First-principles data

Formula  Symmetry  Functional  Remark  Result  experimental value
triclinic SO3I2Cl  #2  HSE06+D3  -  heat of formation -0.63 eV atom⁻¹  -
trigonal Os2Pt2H  #164  r2SCAN+rVV10  -  theoretical density 20.19 g/cm^3; energy above the convex hull of competing phases 67 meV per atom; E_coh per atom 6.29 eV atom⁻¹; N(E_F) 0.70 per eV per atom  -
tetragonal BaNiC2  #123  r²SCAN  -  net magnetization 0.00 μ_B/atom  -
antiperovskite Lu3InN  -  GGA-PBEsol  -  theoretical density 11.02 g/cm^3; N(E_F) 0.36 per eV per atom  -
trigonal radium chloride (RaCl2)  #164  GGA-PBE  -  theoretical density 3.58 g/cm^3; E_coh per atom 3.84 eV atom⁻¹  RaCl2 (phase not stated): density = 4.91 g/cm³ (monoclinic)
trigonal Mo2NiCuP4  #164  r²SCAN  -  average energy of the filled Mo d states -3.59 eV  -
YOsO4  P2/c  r²SCAN  -  heat of formation -2.28 eV atom⁻¹  -
MgGe(BO3)2  R-3  HSE  -  calculated direct band gap 6.80 eV; theoretical density 4.10 g/cm^3  -
rhombohedral GdYIr3Ga  #160  GGA-PBE  -  heat of formation -0.81 eV atom⁻¹  -
PbSe  P4/nmm  GGA-PBE  -  heat of formation -0.38 eV atom⁻¹  PbSe (Fm-3m): formation enthalpy = -102.9 kJ/mol (298 K)
Ga4SeS5  Pmm2  the Wannier-Mott model (on r2SCAN's masses and permittivity)  by the Wannier-Mott model  calculated exciton binding energy included in the optical gap 0.07 eV  -
orthorhombic TlGaO2  #19  r²SCAN  -  electronic contribution to the dielectric constant from r2SCAN 5.10  -
hexagonal TlMo3Se3  #176  a Pourbaix diagram (r2SCAN, with tabulated energies of ions and oxides)  -  fraction of atoms, not counting oxygen and hydrogen, that pass into solution or the gas phase at pH 0 and a potential of 0 V 36 %; volume of oxygen-bearing solid decomposition products relative to the original volume at 0 V and pH 0 0.0; aqueous decomposition free energy ΔG_pbx at 0 V and pH 0 0.36 eV atom⁻¹  -
cubic La2CrH6  #225  r²SCAN  -  volume 11.3 Å^3/atom  -
monoclinic Mg3Co2Fe2O8  #12  r2SCAN+U  -  highest magnetic moment on any atom 3.96 Bohr magnetons; net magnetization 0.00 T; FM stabilisation energy against the most favourable competing order -5 meV per magnetic atom  -
tetragonal EuCuTeF  #129  r²SCAN  -  calculated E_gap 0.88 eV  -